Simulation summary

According to r²SCAN, TaSTe (space group P-6m2, No. 187) (remark: doubtful) has an electronic density of states near the Fermi level (within about 0.4 eV) of 0.792 states/eV per atom.
At the GGA-PBEsol level, the (110) surface of L10 MnGa (t$_{film}$ = 15.3 Å) shows a magnetic moment of 1.38 μB/atom.
At the GGA-PBE level, a neutral chromium-on-tungsten antisite defect (CrW) (next to 4 C and 2 N) in CrW$_3$C$_2$N$_2$ (space group Fmm2, No. 42) (-2.4% biaxial strain in the (001) plane of the ordered structure, 24-atom supercell, referenced to the pure elements) (remark: doubtful: it includes the strain energy of another functional's geometry) shows a ΔE$_f$ of -0.23 eV.
At the DFT-LDA level, zinc blende CdSe (space group F-43m, No. 216) (remark: doubtful: it includes the strain energy of another functional's geometry) shows a ΔE$_f$ of -0.53 eV per atom. Experimentally, CdSe (P63mc) has a formation enthalpy of -136 kJ/mol.
At the r²SCAN level, the (11-20) surface of TiNb3C2N2 (space group P-6m2) (7.6 Å film) shows a work function Φ of 3.99 eV.
According to r²SCAN, the (001) surface of CaBi2 (space group Cmcm) (6.8 Å film) has a work function Φ of 3.97 eV.
At the GGA-PBE level, Mg2SnSiN4 (space group Pc) (remark: doubtful: it includes the strain energy of another functional's geometry) shows a ΔE$_f$ of -0.80 eV per atom.
At the GGA-PBE level, Ge3N4 (space group P31c) shows a length of lattice vector a of 8.295 Å and a cell length c of 5.999 Å. In the lab, Ge3N4 (P31c) shows a = 8.202, c = 5.941 Å (powder).
At the GGA-PBEsol level, the (101) surface of D0c Pt$_3$Al (t$_{film}$ = 8.9 Å) shows a mean nearest-neighbor separation of 2.660 Å, a geometric slab thickness excluding atomic radii of 6.655 Å and a shortest nearest-neighbor distance of 2.649 Å.
At the GGA-PBEsol level, the (010) surface of Ti$_2$SO (space group Imm2, No. 44) (t$_{film}$ = 12.2 Å) shows a mean nearest-neighbor separation of 2.099 Å, a geometric slab thickness excluding atomic radii of 10.63 Å and a shortest nearest-neighbor distance of 1.972 Å.
According to GGA-PBEsol, MgSnPbBr$_6$ (space group P312, No. 149) has an orientationally averaged effective hole mass (harmonic average) of 0.526 m0, a Hill-averaged shear modulus G$_H$ of 11.01 GPa, an E$_{VRH}$ of 29.68 GPa, a highest zone-center phonon frequency of the computed cell of 201.5 cm-1, a ΔE$_{mix}$ vs. P-31m MgSn$_2$Br$_6$ and P-31m MgPb$_2$Br$_6$ of 0.027 meV atom⁻¹ and a Poisson's ratio from the Hill-averaged bulk and shear moduli of 0.348.
According to SevenNet-0 (machine-learned potential), the neutral silicon vacancy ($\mathrm{Vac_{Si}}$) in VPtSi (space group F-43m, No. 216) (24-atom simulation cell, with respect to the elemental phases) has a ΔE$_f$ of 2.44 eV.
At the GGA-PBE level, manganese-site molybdenum ($\mathrm{Mo_{Mn}}$) in VMn (space group Pm-3m, No. 221) (doped with 25% molybdenum) shows an electronic density of states near the Fermi level (within about 0.4 eV) of 0.568 states/eV per atom, a DOS spin polarization near E$_F$ of -14.31 % and a total magnetization of the cell of 0.590 Bohr magnetons.
According to DFT-LDA, the (010) surface of Ta$_2$VCN$_2$ (space group Amm2, No. 38) (t$_{film}$ = 4.5 Å) has a mean nearest-neighbor separation of 1.904 Å, a geometric slab thickness excluding atomic radii of 3.243 Å and a shortest nearest-neighbor distance of 1.825 Å.
According to GGA-PBE, the (11-20) surface of ordered Si$_{0.5}$Ge$_{0.25}$Sn$_{0.25}$ (space group R3m, No. 160) (d$_{slab}$ = 4.1 Å, hydrogen termination) has an ionisation energy of 5.04 eV.
According to GGA-PBEsol, HfTi$_5$N$_6$ (space group P-3m1, No. 164) has an electronic density of states near the Fermi level (within about 0.4 eV) of 0.385 states/eV per atom.
At the PBE+D3(BJ) level, a sheet of ScSbSe2Te (space group R3m) (1 layer) shows an orientationally averaged effective hole mass (harmonic average) of 0.213 m0.
At the revPBE+D3(BJ) level, the (11-20) surface of CaAl$_2$Ge$_2$ (space group P-3m1, No. 164) (t$_{film}$ = 8.4 Å) shows an ionisation energy of 3.76 eV.
At the r²SCAN level, the neutral silicon vacancy (VSi) (site 4 of 7) in Si$_7$C$_3$Ge$_4$ (space group R3m, No. 160) (42-atom simulation cell, with respect to the elemental phases) (remark: doubtful: it includes the strain energy of another functional's geometry) shows a ΔE$_f$ of 1.07 eV.
According to PBE+D3(BJ), SnPtS$_2$Se$_2$ (space group Pm, No. 6) has a length of lattice vector a of 5.335 Å, a b-axis lattice constant of 3.722 Å, a cell length c of 6.403 Å, a theoretical density of 7.000 g/cm3, a mean nearest-neighbor separation of 2.483 Å and a conventional unit cell angle β of 90.91 °.
According to GGA-PBE, the (0001) surface of Cu2HfP2 (space group P-3m1) (6.1 Å film) (remark: doubtful: it includes the strain energy of another functional's geometry) has a surface energy σ of 0.63 J m⁻².
At the MACE-MPA-0+D3(BJ) (machine-learned potential) level, TaAsP (space group C2/m, No. 12) shows a mean atomic volume of 16.6 Å3/atom.
At the HSE06+D3(BJ)-ATM level, a nanosheet of BiInSe$_3$ (at an in-plane biaxial strain of -0.8%) (remark: doubtful) shows an ionisation energy of 6.64 eV.
At the PET-OMat-S (machine-learned potential) level, the neutral calcium self-interstitial ($\mathrm{Ca_{i}}$) in Ca$_2$HfZrS$_6$ (space group R3, No. 146) (30-atom simulation cell, with respect to the elemental phases) shows a ΔE$_f$ of -1.73 eV.